Calculated properties

Calculations on tetragonal PtPdSrAs₂ (110) (P4/nmm) (slab thickness = 8.9 Å) with GGA-PBE yield a DOS within ~0.2 eV of E_F of 0.446 states/eV per atom.

With SevenNet-l3i5 (machine-learned potential), we obtain for MnFe2Pd2Ni7 (Pm) an incompressibility of 172 GPa.

With GGA-PBE, we obtain for tetragonal CoSc₂ (I4/mcm) a DOS within ~0.2 eV of E_F of 1.237 states/eV per atom.

Calculations on rhombohedral Pb₄GeSeTe₄ (112̄0) (R3m) (slab thickness = 4.4 Å) with GGA-PBEsol yield an E_vac − E_VBM of 4.70 eV.

Calculations on hexagonal tantalum mononitride (P6̄m2) with LDA yield an a of 2.904 Å, a lattice constant c of 2.848 Å, a ρ_calc of 15.57 g/cm3, a mean nearest-neighbour distance of 2.200 Å and a minimum distance between any two atoms of 2.200 Å. As measured, it has a = 2.938, c = 2.883 Å (diffraction). As measured, TaN (phase not stated) has a density of 14.4 g/cm³.

Calculations on an isolated sheet of molybdomenite (lead(II) selenite) (3-layer) with r²SCAN+rVV10 yield a cleavage energy E_cl of 0.96 J/m².

Calculations on cubic indium(III) nitride (110) (slab thickness = 3.6 Å) with WC (remark: doubtful: it includes the strain energy of another functional's geometry) yield a surface energy σ of 1.14 J/m².

Calculations on monoclinic SnTi₅N₆ (C2/m) with GGA-PBE yield a DOS within ~0.4 eV of E_F of 0.466 states/eV per atom.

With LDA, we obtain for chalcopyrite cadmium germanium diarsenide (110) (I4̄2d) (slab thickness = 6.3 Å) a conduction band minimum below the vacuum level of 4.98 eV.

With GGA-PBE, we obtain for monoclinic ordered Cs₀.₅Rb₀.₅GaS₂ (C2) a ΔE_f of -1.05 eV per atom.

Calculations on WC-type niobium mononitride (112̄0) (slab thickness = 7.4 Å) with GGA-PBE yield an E_vac − E_F of 4.04 eV. In the lab, NbN (phase not stated) shows a work function of 3.92 eV.

Calculations on orthorhombic ordered Cd₀.₄Hg₀.₆Se₀.₄Te₀.₆ (Imm2) with GGA-PBEsol yield a lowest optical-branch frequency at the BZ center (negative for an imaginary mode) of 18.41 cm-1.

Calculations on monoclinic ordered Mg₀.₂₅Zn₀.₇₅S₀.₇₅Se₀.₂₅ (Cm) with HSE06+D3(BJ) yield a calculated VBM–CBM gap of 3.20 eV.

With PET-OMat-S (machine-learned potential), we obtain for cubic InNa (Pm3̄m) a mean atomic volume of 27.0 Å^3/atom. As measured, InNa (Fd-3m) has a volume of 24.63 Å³/atom (diffraction).

Calculations on tetragonal Li₂ClF (110) (P4/mmm) (slab thickness = 11.8 Å) with LDA yield an E_vac − E_VBM of 7.55 eV.

With LDA, we obtain for the (101) surface of CsMn2P2 (I4/mmm) (3.6 Å film) a largest local spin magnetic moment μ_spin of 2.965 μB.

With LAK, we obtain for an isolated sheet of orthorhombic ordered GeS₀.₅Se₀.₅ (Pmc2₁) (3-layer) a calculated VBM–CBM gap of 1.42 eV. In experiments on bulk GeS0.5Se0.5 (alloy, Pnma), the band gap is 1.28 eV (optical absorption).

Calculations on trigonal Al₆PAs₅ (P3m1) with LAK yield a calculated widest gap in the density of states around E_F of 2.076 eV and a calculated highest occupied to lowest unoccupied eigenvalue gap of 2.076 eV.

Calculations on a neutral vacant selenium site in cubic PdSbSe (P2₁3) (24 atoms per supercell, pure elements as reference) with AM05 (remark: doubtful: it includes the strain energy of another functional's geometry) yield a ΔE_f of 1.97 eV.

Calculations on SiC3O8 (C2) with r²SCAN yield a mean atomic volume of 8.6 Å^3/atom.

Calculations on antimony at the selenium position in beta-indium(II) selenide (P6₃/mmc) (1-in-16 replacement) with r²SCAN+D4 (remark: doubtful: it includes the strain energy of another functional's geometry) yield a substitution energy E_sub of 2.15 eV.

With GGA-PBE, we obtain for baddeleyite-type TaNO a calculated VBM–CBM gap of 1.99 eV. As measured, TaNO (P21/c) has an optical gap of 2.4 eV (at an unstated temperature, by diffuse reflectance).

Calculations on phosphorus at the carbon position in rhombohedral ZnSiCS (R3m) (1-in-7 replacement) with r²SCAN yield a DOS within ~0.4 eV of E_F of 0.175 states/eV per atom.

Calculations on rhombohedral TiSiC₂ (R3m) with HSE06 yield a calculated widest gap in the density of states around E_F of 2.085 eV and a calculated highest occupied to lowest unoccupied eigenvalue gap of 2.085 eV.

Calculations on Ga substituting for Si (next to 3 C and 1 Ge) in Si3CGe2 (P3m1) (under +2.25% of biaxial strain in the (0001) plane (on the ordered crystal's own axes), 8.33% Ga) with r²SCAN yield a DOS within ~0.4 eV of E_F of 0.109 states/eV per atom.

Calculations on tetragonal NiCoFe₂ (P4/mmm) with GGA-PBE yield an a of 2.898 Å, a lattice constant c of 5.496 Å, a ρ_calc of 8.252 g/cm3, a mean nearest-neighbour distance of 2.465 Å and a minimum distance between any two atoms of 2.463 Å.

With SevenNet-l3i5 (machine-learned potential), we obtain for iodine at the sulfur position in trigonal ordered WS₀.₅Te₁.₅ (P3m1) (1-in-4 replacement) (remark: doubtful: it includes the strain energy of another functional's geometry) a substitution energy E_sub of 0.94 eV.

With revPBE, we obtain for zinc-blende tantalum monocarbide a DOS within ~0.2 eV of E_F of 0.355 states/eV per atom and an average Fermi velocity of 6.987 10⁵ m/s.

With LAK, we obtain for a neutral vacant cadmium site in monoclinic CdMg₅ (C2/m) (calculated in a cell of 36 atoms) a DOS within ~0.4 eV of E_F of 0.350 states/eV per atom.

With GGA-PBEsol, we obtain for L11 CuNi (101̄0) (R3̄m) (slab thickness = 3.6 Å) a magnetization M of 0.26 μ_B/atom.

With PET-OMAD-S (machine-learned potential), we obtain for the (10-11) surface of TiO2 (P3121) (3.9 Å film) a surface energy σ of 0.54 J/m². As measured, TiO2 (rutile, P42/mnm) has a mean surface energy of 2.2 J/m² (surface enthalpy).

Calculations on Cd substituting for Re in ReRu3 (P63/mmc) (1 in 6) with MACE-MPA-0 (machine-learned potential) yield a substitution energy E_sub of 2.04 eV.